Calculated properties

Q: What does r²SCAN+rVV10 give for Cd2AuInTe4 in Pmn2_1?
A: The volume is 33.7 Å³ per atom.

Q: What does G0W0@r²SCAN, with spin-orbit coupling where it matters, averaged at 300 K, over all directions give for BiNbO4 in C2/c (start: r²SCAN, carriers: holes)?
A: The mean hole mass by G0W0 is 0.84 mₑ.

Q: What does rev-vdW-DF2 give for LaSnSe in P4/nmm?
A: The formation energy is -1.40 eV per atom.

Q: What does DFT (r2SCAN) give for Rb3KLi2Fe2F12 in P4/nmm?
A: The largest atomic moment is 4.03 μB, the magnetisation is 0.00 T and the lead of parallel spins over the best other order is -2 meV per magnetic atom.

Q: What does r²SCAN+rVV10 give for YTh2As2Se in Immm?
A: The net magnetic moment is 0.00 μB per atom.

Task: estimate the Boltzmann equation in PET-OMat, on a structure that the potential relaxed and DFT didn't, with Sr's mass set to 226 result for BaSrCe2As4 in Imma (temperature: 300, mass of: Sr, mass: 226.0).
Answer: share of the lattice thermal conductivity that is tunnelling between modes at 300 K by the Boltzmann equation in a learned potential, with one element's mass changed 4.53 %, share of the heat-carrying phonons' scattering that is by four-phonon collisions at 300 K by the Boltzmann equation in a learned potential, with one element's mass changed 6.9 %, free path beyond which half of the heat is carried at 300 K by the Boltzmann equation in a learned potential, with one element's mass changed 31.9 nm, lattice thermal conductivity along a at 300 K by the Boltzmann equation in a learned potential, with one element's mass changed 3.66 W/(m K), lattice thermal conductivity along b at 300 K by the Boltzmann equation in a learned potential, with one element's mass changed 3.47 W/(m K) and lattice thermal conductivity along c at 300 K by the Boltzmann equation in a learned potential, with one element's mass changed 3.59 W/(m K)

Task: estimate the DFT (r2SCAN) result for Zr3B4C in R-3m.
Answer: phonon-limited resistivity at 300 K along the best direction in r2SCAN 7.07 μΩ cm, ratio of the highest to the lowest resistivity by direction in r2SCAN 1.06, phonon-limited resistivity at 77 K by Ziman's formula in r2SCAN 0.34 μΩ cm, rise of the phonon-limited resistivity with temperature at 300 K in r2SCAN 0.522 % per K, Drude lifetime of the electrons at 300 K in r2SCAN 39.3 fs and plasma energy in r2SCAN 4.15 eV

Task: estimate the hybrid DFT (HSE06) result for Ta2NbB3O12 in I4_1/amd.
Answer: theoretical band gap 4.60 eV

Task: estimate the r²SCAN+rVV10 result for Pb5Po2Te2 in P4/nmm.
Answer: formation energy -0.31 eV per atom

Q: What does DFT (r2SCAN) give for Sr3TeO6 in P21/c?
A: The net magnetic moment is 0.00 μB per atom.

Task: estimate the r²SCAN's bands fitted to HSE06's (with spin-orbit coupling) result for AgAuInAlTe4 in I-4 (temperature: 300, bands: hse06, carriers: electrons, doping: 19).
Answer: band gap of the bands used, in HSE06 with spin-orbit coupling 1.03 eV

Task: estimate the G0W0@r²SCAN result for Ge3W4S11 in P-3 (start: r²SCAN, carriers: holes).
Answer: hole mass by G0W0, in the lightest direction 0.55 mₑ, assured density-of-states mass of the holes by G0W0 3.48 mₑ, complexity factor of the holes by G0W0 8.8 and assured complexity factor of the holes by G0W0 8.8

Q: What does r²SCAN+rVV10 give for molybdenum trioxide (MoO3) in R3?
A: The formation energy is -2.04 eV per atom.
As measured, MoO3 (Pnma) has a formation enthalpy of -176.5 kcal/mol (291 K).

Q: What does DFT (r2SCAN) give for a (3 1 1)-oriented NiBeSi surface in F-43m (ISPIN = 1)?
A: The surface energy is 1.65 J/m².

Q: What does DFT (r2SCAN) give for diaspore (aluminum oxyhydroxide)?
A: The bulk modulus is 155 GPa.
When AlO(OH) (Pnma) is measured, the bulk modulus is 145.3 GPa (ultrasonics by Haussühl).

Q: What does DFT (r2SCAN) give for a (1 1 5)-oriented TiTa5W5B2 surface in Amm2?
A: The surface energy is 3.34 J/m².

Q: What does hybrid DFT (HSE06) give for zinc cyanamide (ZnCN2) in I-4m2?
A: The theoretical band gap is 4.34 eV.
In experiments on ZnCN2 (I-42d), the band gap is 4.32 eV (indirect gap).

Task: estimate the hybrid DFT (HSE06) result for ZnBe26O27 in F-43m.
Answer: theoretical band gap 8.35 eV

Task: estimate the DFT (r2SCAN) result for SnIF in Pmn2_1.
Answer: formation energy -1.44 eV per atom

Q: What does DFT (r2SCAN) give for a (1 1 0)-oriented LaBiO2S surface in Cmcm?
A: The surface energy is 0.80 J/m².

Q: What does r²SCAN+D4 give for La2HPO2 in Imm2?
A: The bulk modulus is 68 GPa.

Q: What does Boltzmann equation in r²SCAN+U, with Cr's mass set to 27 give for ZnCoCr4O8 in F-43m (temperature: 300, mass of: Cr, mass: 27.0) (remark: without scattering by spins)?
A: The mean lattice thermal conductivity at 300 K by the Boltzmann equation in r2SCAN+U, with one element's mass changed is 41.21 W/(m K), the lattice thermal conductivity in its best direction at 300 K by the Boltzmann equation in r2SCAN+U, with one element's mass changed is 41.21 W/(m K), the lattice thermal conductivity in its worst direction at 300 K by the Boltzmann equation in r2SCAN+U, with one element's mass changed is 41.21 W/(m K), the ratio of the best direction's lattice thermal conductivity to the worst's at 300 K by the Boltzmann equation in r2SCAN+U, with one element's mass changed is 1.00, the mean lattice thermal conductivity with one isotope of each element at 300 K by the Boltzmann equation in r2SCAN+U, with one element's mass changed is 42.33 W/(m K) and the lattice thermal conductivity along a at 300 K by the Boltzmann equation in r2SCAN+U, with one element's mass changed is 41.21 W/(m K).

Task: estimate the DFT (r2SCAN) result for Hf2IrAl3 in P6_3/mmc.
Answer: volume 16.6 Å³ per atom

Q: What does r²SCAN+rVV10 give for Al2VSe2S2 in P-3m1?
A: The formation energy is -1.10 eV per atom.

Task: estimate the DFT (PBEsol) result for a (0 0 1)-oriented BaCu3AuTe2 surface in P4/nmm.
Answer: surface energy 0.50 J/m²

Task: estimate the DFT (r2SCAN) result for ordered In0.5Al0.5N in Pna2_1.
Answer: net magnetic moment 0.00 μB per atom

Q: What does DFT (r2SCAN) give for Y3Te2Se in P-3m1?
A: The formation energy is -1.68 eV per atom.

Task: estimate the DFT (r2SCAN) result for Nb2O3N in Imm2.
Answer: density 5.41 g/cm³, energy above competing phases 100 meV/atom, cohesive energy 6.67 eV/atom and states at Fermi level 0.25 per eV per atom

Q: What does DFT (r2SCAN) give for calcium ferrate(IV) (CaFeO3) in P2_1/m?
A: The formation energy is -2.20 eV per atom.

Q: What does DFT (r2SCAN) give for a (11-20)-oriented YWN3 surface in R3c?
A: The surface energy is 1.48 J/m².

Task: estimate the DFT (r2SCAN) result for a (10-11)-oriented ordered BaSn1.5Ge1.5 surface in P-6m2.
Answer: surface energy 0.39 J/m²

Q: What does hybrid DFT (HSE06) give for Cs2CuP in Cmcm (temperature: 300)?
A: The lattice thermal conductivity in its best direction at 300 K by the Boltzmann equation in HSE06 is 0.66 W/(m K), the mean lattice thermal conductivity with one isotope of each element at 300 K by the Boltzmann equation in HSE06 is 0.53 W/(m K), the share of the heat-carrying phonons' scattering that is by four-phonon collisions at 300 K by the Boltzmann equation in HSE06 is 16.0 %, the free path beyond which half of the heat is carried at 300 K by the Boltzmann equation in HSE06 is 3.9 nm, the lattice thermal conductivity along a at 300 K by the Boltzmann equation in HSE06 is 0.47 W/(m K) and the lattice thermal conductivity along b at 300 K by the Boltzmann equation in HSE06 is 0.46 W/(m K).